Sb2Se2Te (R3m) by PBE+D3(BJ) => lattice constant a 4.107 Å, lattice constant c 28.60 Å, density 6.308 g/cm³, mean distance to the nearest neighbour 2.909 Å, shortest distance from Te to its first shell of neighbours 2.965 Å, longest distance from Te to its first shell of neighbours 2.965 Å; vs expt.: a = 4.112, c = 29.495 Å (diffraction)
CaSc2Si2O8 (P-3c1), -1.6% equibiaxial strain in (0001) by GGA-PBE => lattice constant a 5.284 Å, lattice constant c 15.73 Å, density 2.742 g/cm³, mean distance to the nearest neighbour 1.745 Å, shortest distance from Ca to its first shell of neighbours 2.416 Å, longest distance from Ca to its first shell of neighbours 2.416 Å
Na2CO3 (P63/mmc) by GGA-PBE => lattice constant a 5.273 Å, lattice constant c 6.344 Å, density 2.304 g/cm³, mean distance to the nearest neighbour 1.699 Å, shortest distance from C to its first shell of neighbours 1.297 Å, longest distance from C to its first shell of neighbours 1.297 Å; vs expt.: a = 5.22, c = 6.75 Å (α, Na2SO4(I) type, high-temperature hexagonal phase); Na2CO3 (natrite, C2/m): density 2.54 g/cm³
AlNbAs2Cl2 (P2/m), at p = 8 GPa by r²SCAN+D3(BJ) => lattice constant a 5.706 Å, lattice constant b 2.940 Å, lattice constant c 6.483 Å, density 5.262 g/cm³, mean distance to the nearest neighbour 2.489 Å, shortest distance from Al to its first shell of neighbours 2.479 Å
NaCoMn2O6 (C2/m) by PBE+U => lattice constant a 4.963 Å, lattice constant b 8.604 Å, lattice constant c 6.045 Å, β of the conventional cell 108.2 °
HfTiN2Cl2 (Pmm2) by PBE+D3(BJ) => lattice constant a 3.370 Å, lattice constant b 4.030 Å, lattice constant c 7.883 Å, density 5.046 g/cm³, mean distance to the nearest neighbour 2.201 Å
CdHg3Te4 (P-43m) by GGA-PBEsol => lattice constant a 6.503 Å, density 7.396 g/cm³, mean distance to the nearest neighbour 2.810 Å
Ga7P6As (Imm2), uniaxially strained by -1% along [100] by GGA-PBE => lattice constant a 3.879 Å, lattice constant b 27.42 Å, lattice constant c 5.556 Å, density 4.208 g/cm³, mean distance to the nearest neighbour 2.386 Å, shortest distance from Ga to its first shell of neighbours 2.378 Å
Ti2N2S (Cmc21), at 8 GPa by GGA-PBEsol => lattice constant a 10.96 Å, lattice constant b 6.442 Å, lattice constant c 3.985 Å, density 3.677 g/cm³, mean distance to the nearest neighbour 1.990 Å, shortest distance from N to its first shell of neighbours 1.929 Å
Zn2GaAl3O8 (Cm) by DFT-LDA => lattice constant a 16.95 Å, lattice constant b 3.066 Å, lattice constant c 5.310 Å, density 4.954 g/cm³, mean distance to the nearest neighbour 1.887 Å, β of the conventional cell 96.00 °
Ba2MnCoO6 (P4/mmm) by GGA-PBEsol => lattice constant a 3.838 Å, lattice constant c 7.931 Å, density 6.885 g/cm³, mean distance to the nearest neighbour 2.073 Å
Pt2Cu2InAl (P-6m2) by GGA-PBE => lattice constant a 4.332 Å, lattice constant c 5.539 Å, density 12.16 g/cm³, mean distance to the nearest neighbour 2.563 Å
Sn3GeO8 (Pmmm), -1% equibiaxial strain in (001) by GGA-PBEsol => lattice constant a 3.111 Å, lattice constant b 6.542 Å, lattice constant c 6.695 Å, density 6.786 g/cm³, mean distance to the nearest neighbour 1.983 Å, shortest distance from Ge to its first shell of neighbours 1.914 Å
Ba2Mg2FeF10 (C2/m) by PBE+U => lattice constant a 18.72 Å, lattice constant b 6.033 Å, lattice constant c 8.083 Å, β of the conventional cell 112.2 °
GeSiO4 (I-4), +1.5% biaxial strain in the (001) plane by GGA-PBE => lattice constant a 5.123 Å, lattice constant c 7.430 Å, density 2.805 g/cm³, mean distance to the nearest neighbour 1.657 Å, shortest distance from Ge to its first shell of neighbours 1.755 Å, longest distance from Ge to its first shell of neighbours 1.755 Å
MgZn4O5 (R3m), +0.5% biaxial strain in the (0001) plane by GGA-PBEsol => lattice constant a 3.239 Å, lattice constant c 39.16 Å, density 5.123 g/cm³, mean distance to the nearest neighbour 1.972 Å, shortest distance from Zn to its first shell of neighbours 1.970 Å, longest distance from Zn to its first shell of neighbours 1.982 Å
CuSnO2 (P4mm), uniaxially strained by +4.5% along [001] by PBE+D3(BJ) => lattice constant a 3.840 Å, density 5.687 g/cm³, mean distance to the nearest neighbour 2.030 Å, shortest distance from Cu to its first shell of neighbours 1.955 Å, longest distance from Cu to its first shell of neighbours 1.955 Å, mean transverse strain -0.485 %
Ti3VSi8 (Cm) by GGA-PBE => lattice constant a 7.025 Å, lattice constant b 7.156 Å, lattice constant c 6.918 Å, density 4.139 g/cm³, mean distance to the nearest neighbour 2.490 Å, β of the conventional cell 104.7 °
ScBiO3 (Cc), -1.2% equibiaxial strain in (100) by GGA-PBEsol => lattice constant a 9.885 Å, lattice constant b 5.713 Å, lattice constant c 9.901 Å, density 7.545 g/cm³, mean distance to the nearest neighbour 2.100 Å, shortest distance from O to its first shell of neighbours 2.068 Å
Ca2BiVO6 (I4/m) by GGA-PBE => lattice constant a 5.686 Å, lattice constant c 8.283 Å, density 5.408 g/cm³, mean distance to the nearest neighbour 2.050 Å
Ge2Sb2S5 (Cm), +2% equibiaxial strain in (001) by r²SCAN => lattice constant a 12.52 Å, lattice constant b 5.587 Å, lattice constant c 8.881 Å, density 4.104 g/cm³, mean distance to the nearest neighbour 2.454 Å, shortest distance from S to its first shell of neighbours 2.366 Å
Al2PBr (R-3m), at 1 GPa by GGA-PBE => lattice constant a 3.760 Å, lattice constant c 19.93 Å, density 3.366 g/cm³, mean distance to the nearest neighbour 2.638 Å, shortest distance from Al to its first shell of neighbours 2.527 Å, longest distance from Al to its first shell of neighbours 2.527 Å
GaAl2N3 (Cmc21) by GGA-PBEsol => lattice constant a 3.137 Å, lattice constant b 16.28 Å, lattice constant c 5.061 Å, density 4.260 g/cm³, mean distance to the nearest neighbour 1.899 Å, shortest distance from Ga to its first shell of neighbours 1.939 Å
CuBiF4 (R-3m), at p = 7.5 GPa by r²SCAN => lattice constant a 3.998 Å, lattice constant c 16.78 Å, density 7.474 g/cm³, mean distance to the nearest neighbour 2.208 Å, shortest distance from Cu to its first shell of neighbours 2.205 Å, longest distance from Cu to its first shell of neighbours 2.382 Å
HfTiO4 (I-4m2), at p = 5 GPa by GGA-PBEsol => lattice constant a 3.862 Å, lattice constant c 9.875 Å, density 6.548 g/cm³, mean distance to the nearest neighbour 1.962 Å; vs expt.: HfTiO4 (Pbcn) at ambient pressure: density 7.21 g/cm³
TbCoPb (Pmc21) by GGA-PBE => lattice constant a 4.731 Å, lattice constant b 7.454 Å, lattice constant c 7.346 Å
zinc-blende GaN (F-43m), at p = 3 GPa by r²SCAN => lattice constant a 4.484 Å, density 6.169 g/cm³, mean distance to the nearest neighbour 1.942 Å, mean distance from the Ga site to its 4 nearest neighbours 1.942 Å; vs expt.: GaN (cubic, F-43m) at ambient pressure: a = 4.5 Å; GaN (zincblende, F-43m) at ambient pressure: density 6.095 g/cm³
CdHgPCl (Pmm2), -1.2% equibiaxial strain in (010) by GGA-PBE => lattice constant a 4.524 Å, lattice constant b 4.467 Å, lattice constant c 5.730 Å, density 5.441 g/cm³, mean distance to the nearest neighbour 2.533 Å, shortest distance from Hg to its first shell of neighbours 2.443 Å
MnZnS2 (Cm), -1% equibiaxial strain in (010) by GGA-PBEsol => lattice constant a 6.423 Å, lattice constant b 3.849 Å, lattice constant c 6.603 Å, density 3.964 g/cm³, mean distance to the nearest neighbour 2.296 Å, shortest distance from Zn to its first shell of neighbours 2.305 Å
Er3NiB5P2 (Cmcm) by GGA-PBE => lattice constant a 3.440 Å, lattice constant b 16.74 Å, lattice constant c 9.816 Å
RuCoNiSi6 (Imm2), -1% equibiaxial strain in (001) by GGA-PBE => lattice constant a 3.774 Å, lattice constant b 5.539 Å, lattice constant c 11.71 Å, density 5.255 g/cm³, mean distance to the nearest neighbour 2.331 Å, shortest distance from Si to its first shell of neighbours 2.314 Å
BaZrAg2Pb2 (P-62m), at 2 GPa by GGA-PBE => lattice constant a 7.420 Å, lattice constant c 9.706 Å, density 9.244 g/cm³, mean distance to the nearest neighbour 2.983 Å, mean distance from the Ba site to its 16 nearest neighbours 3.687 Å